First-principles data

1. hexagonal tungsten carbide in P-6m2: rVV10 volume 11 Å^3/atom; vs measured: volume 10.38 Å³/atom (300 K, diffraction)
2. potassium sulphide (K2S) in Fm-3m: PBE0 formation energy per atom -1.2 eV atom⁻¹; vs measured: formation enthalpy -380.6 kJ/mol (powder, 298.15 K, National Bureau of Standards selected value from evaluated thermochemical measurements)
3. Rh in Fm-3m: PBE+D3 cell parameter a 3.793 Å; vs measured: a = 3.8 Å (fcc, 298 K)
4. neodymium orthoferrite (NdFeO3) in Pnma, geometry optimized at the r²SCAN+U level: HISS (remark: 4f levels left out) calculated E_g (direct) 4.61 eV; vs measured: optical gap 2.06 eV (orthorhombic)